First-principles data

Task: estimate the hybrid DFT (HSE06) result for AlNiRuSc (F$\bar{4}$3m).
Answer: calculated band gap E$_{g}$ 0.00 eV

Task: estimate the hybrid DFT (HSE06) result for monoclinic Cu$_{2}$SiS$_{3}$ (Cc) (+3.6% uniaxial strain along [001]).
Answer: calculated band gap E$_{g}$ 2.21 eV
As measured, unstrained Cu2SiS3 (Cc) has a band gap of 2.56 eV (powder).

Task: estimate the DFT (r2SCAN) result for BAs (boron arsenide) (P6$_{3}$/mmc).
Answer: calculated band gap E$_{g}$ 0.00 eV
Experiment gives BAs (zincblende, F-43m) a band gap of 1.82 eV.

Task: estimate the DFT (r2SCAN) result for RhIrCaO$_{6}$ (P312) (on the lattice of BaIrRhO6).
Answer: calculated band gap E$_{g}$ 0.00 eV

Task: estimate the HISS+SOC result for Rh$_{2}$MgB$_{2}$ (I4/mmm) (on the lattice of MgCo2B2).
Answer: calculated band gap E$_{g}$ 0.00 eV

Q: What does PBEsol+SOC give for Fe$_{2}$CaSi$_{2}$ (Fmmm)?
A: The calculated band gap E$_{g}$ is 0.00 eV.

Q: What does DFT (r2SCAN) give for MgZrIrGa (F-43m)?
A: The calculated band gap E$_{g}$ is 1.17 eV.

Q: What does WC give for Zn$_{2}$CdO$_{3}$ (P3m1) (remark: doubtful: the gap is so narrow that the bands may be crossed or inverted)?
A: The calculated band gap E$_{g}$ is 0.05 eV.

Q: What does PBEsol0 give for ScAlN2 (R3m)?
A: The calculated band gap E$_{g}$ is 4.59 eV.

Task: estimate the LC-ωPBE+SOC result for Tl2PdCl3Br (Amm2).
Answer: calculated band gap E$_{g}$ 7.05 eV

Task: estimate the HSE12s result for AuBO$_{2}$ (Fmmm).
Answer: calculated band gap E$_{g}$ 2.59 eV

Task: estimate the PBEsol+U result for CoTlF$_{6}$ (R$\bar{3}$).
Answer: calculated band gap E$_{g}$ 0.00 eV

Q: What does HSE03 give for Al$_{2}$InBN$_{4}$ (P$\bar{4}$2m) (+1% biaxial strain in the (001) plane)?
A: The calculated band gap E$_{g}$ is 2.97 eV.

Task: estimate the HISS result for Ga$_{3}$InP$_{3}$Sb (P3m1).
Answer: calculated band gap E$_{g}$ 0.56 eV

Q: What does hybrid DFT (HSE06) give for K$_{2}$RbCsI$_{4}$ (P2/m) (at 2 GPa)?
A: The calculated band gap E$_{g}$ is 5.15 eV.

Q: What does DFT (LDA) give for NaO (sodium peroxide) (P$\bar{6}$2m)?
A: The calculated band gap E$_{g}$ is 1.73 eV.

Task: estimate the hybrid DFT (HSE06) result for Nb$_{2}$V$_{2}$CN$_{3}$ (P4mm).
Answer: calculated band gap E$_{g}$ 0.00 eV

Task: estimate the SOGGA11-X result for ZnHgTe$_{2}$ (P$\bar{4}$m2) (-1.5% biaxial strain in the (001) plane).
Answer: calculated band gap E$_{g}$ 2.52 eV

Task: estimate the WC result for Zn$_{2}$CaSiAs (I4mm).
Answer: calculated band gap E$_{g}$ 0.00 eV

Q: What does AM05 give for Ir$_{6}$RuFe (Cmmm) (remark: not the ground state)?
A: The calculated band gap E$_{g}$ is 0.00 eV.

Task: estimate the AM05 result for In4P3Bi (P-43m).
Answer: calculated band gap E$_{g}$ 0.00 eV

Task: estimate the PBEsol+DMFT result for PbRhTiLi (F$\bar{4}$3m) (at 5 GPa).
Answer: calculated band gap E$_{g}$ 0.94 eV

Task: estimate the SOGGA11-X result for ZnHg$_{2}$CdTeS$_{3}$ (Cm).
Answer: calculated band gap E$_{g}$ 2.07 eV

Task: estimate the DFT (r2SCAN) result for Au$_{2}$AgPt$_{3}$Ca$_{3}$Sr$_{3}$ (C2).
Answer: calculated band gap E$_{g}$ 0.00 eV

Task: estimate the DFT-PBEsol result for Hg$_{2}$MgTe$_{3}$ (Imm2) (at 4 GPa).
Answer: calculated band gap E$_{g}$ 0.44 eV

Task: estimate the rVV10+SOC result for SnVS$_{3}$Se (P3m1) (on the lattice of VPtS3Se).
Answer: calculated band gap E$_{g}$ 0.00 eV

Task: estimate the hybrid DFT (HSE06) result for Ti$_{3}$S$_{2}$Se$_{4}$ (P3m1).
Answer: calculated band gap E$_{g}$ 0.00 eV

Task: estimate the GLLB-SC result for Ca$_{2}$Sr$_{2}$P$_{2}$S (I4/mmm).
Answer: calculated band gap E$_{g}$ 2.52 eV

Q: What does hybrid DFT (HSE06) give for Ga$_{3}$AlSb$_{3}$As (Pm)?
A: The calculated band gap E$_{g}$ is 0.45 eV.

Task: estimate the GW (G0W0 from r2SCAN) result for FeLaSr$_{2}$O$_{6}$ (Fm$\bar{3}$m) (on the lattice of Ba2LaFeO6).
Answer: calculated band gap E$_{g}$ 2.16 eV

Task: estimate the DFT-PBEsol result for Hg$_{4}$Pb$_{2}$Se$_{3}$S$_{3}$ (P1) (+3% biaxial strain in the (001) plane, other dimensions held).
Answer: calculated band gap E$_{g}$ 1.11 eV

Q: What does hybrid DFT (HSE06) give for AgAuAl2 (P4mm)?
A: The calculated band gap E$_{g}$ is 0.00 eV.